According to GGA-PBE, tetragonal MnCaF$_4$ in No. 140 (-2.4% biaxial strain parallel to (001)) has a volume of 13 Å³/atom. At the r²SCAN level, hexagonal V$_4$HfC$_3$ in No. 194 (at a pressure of 5 GPa) shows a volume of 11 Å³/atom. According to r²SCAN, cubic perovskite TiPbO$_3$ has a volume of 12 Å³/atom. As measured, TiPbO3 (P4mm) has a volume of 12.67 Å³/atom (158 K, diffraction). At the GGA-PBEsol level, hexagonal Al$_5$W$_2$N$_7$ in No. 187 shows a volume of 9 Å³/atom.